Compound, Space group, Case, Theory, Remark, B0 [GPa], observed
ordered ZnS0.25Se0.75, P-4m2, -, PET-OMAD-S (machine-learned potential), -, 65, -
Ga4PN3, Cm, -, r2SCAN meta-GGA, -, 148, -
CaPtP, P63/mmc, -, HSE06 hybrid DFT, -, 100, -
Y2CuSn, P4/mmm, -, HSE06 hybrid DFT, -, 66, -
Ag2CdGeSeSTe2, Cm, -, DFT (PBEsol), -, 50, -
LaRhSn3, I4mm, -, DFT (PBEsol), -, 85, -
MoAlSb, I4mm, -, PET-OMAD-S (machine-learned potential), -, 149, -
AuInSSe, I212121, -, r2SCAN meta-GGA, doubtful: this method may have relaxed the cell to another structure than the given one, 41, -
Cu2GaAl2, P-3m1, -, HSE06 hybrid DFT, -, 98, -
Rb2I2BrCl, Cm, 1 + 1 superlattice, MACE-MPA-0 (machine-learned potential), -, 7, -
Cd4Cu, I4/mmm, -, PET-OMat-S (machine-learned potential), -, 52, -
ordered MgBr0.5I1.5, Pm, -, DFT-LDA, -, 19, -
LaRuCoAs2, I-4m2, -, DFT (PBEsol), -, 117, -
SnCo3Ge2, P6/mmm, -, MACE-MPA-0 (machine-learned potential), -, 167, -
AgAl2S3I, Cm, -, DFT (PBEsol), -, 41, -
K2SrCd2S4, C2/m, -, MACE-MPA-0 (machine-learned potential), -, 22, -
La2PtZnSi2, P-6m2, -, PET-OMAD-S (machine-learned potential), -, 83, -
CaPt2B2C, I4/mmm, -, DFT (PBEsol), -, 195, -
Co4Al5Si3, P-43m, -, PET-OMAD-S (machine-learned potential), -, 141, -
SrSiO3, P212121, -, DFT (PBEsol), -, 61, SrSiO3 (Pm-3m): bulk modulus = 211 GPa (diamond-anvil cell P-V data)
Ta4WV, P4/mmm, -, DFT (PBEsol), -, 220, -
Ni5Al3, Cmmm, -, DFT (PBEsol), -, 185, -
VTa2W3, P4/mmm, -, PET-MAD-S 1.6 (machine-learned potential), -, 200, -
CaB2Te4, Cccm, -, DFT (PBEsol), -, 35, -
KTlBr2, P4/mmm, -, PET-OMAD-S (machine-learned potential), -, 19, -
Fe4ZrSi3, P4/mmm, -, HSE06 hybrid DFT, -, 254, -
GaAl2As3, P31m, -, DFT (PBEsol), -, 71, -
Ca2Os2Ge2C, C2/m, -, DFT (PBEsol), -, 97, -
Sc6Tl2InS3, C2/m, -, MACE-MPA-0 (machine-learned potential), -, 72, -
LaGa6Al, P4/mmm, -, DFT (PBEsol), -, 71, -
Y2PtN2, I4/mmm, -, MACE-MPA-0 (machine-learned potential), -, 115, -
Ba2MgS3, Immm, -, PET-OMAD-S (machine-learned potential), -, 48, -